DFT results

strontium magnesium oxide (SrMgO2) (No. 194) was studied in PBE, where its density equals 4.53 g/cm3, its decomposition energy (negative if stable) equals 203 meV/atom and its cohesive energy per atom equals 4.84 eV/atom.
cubic copper(I) sulfide was studied in HSE06, where its calculated Eg (direct) equals 0.37 eV. Experimentally, Cu2S (monoclinic low chalcocite, P21/c) has a smallest direct gap of 1.28 eV (nanostructure, film, UV-visible reflectance).
Within HSE06, HfOSe (No. 198) is found to have a calculated Eg (direct) of 4.14 eV.
cadmium beryllium sulfide (Cd3BeS4) (No. 186) (start: r²SCAN) was studied in G₀W₀@r²SCAN, where its smallest direct energy gap from single-shot GW with r²SCAN orbitals and eigenvalues equals 3.07 eV and its energy of the minimum direct gap above Eg in r²SCAN-based G₀W₀ equals 0.00 eV.
Within r2SCAN, β-BaZn2As2 (spin-unpolarized) is found to have a formation energy of -0.8 eV/atom.
bismuth pentafluoride (No. 125) was studied in HSE06, where its calculated bandgap equals 0.0 eV.
strontium bismuth hydride (Sr2BiH) (No. 129) was studied in r2SCAN, where its calculated bandgap equals 1.1 eV.
cesium triiodide (No. 62) was studied in r²SCAN+rVV10, where its volume equals 46 Å^3/atom. Experimentally, it has a volume of 47.45 Å³/atom (diffraction).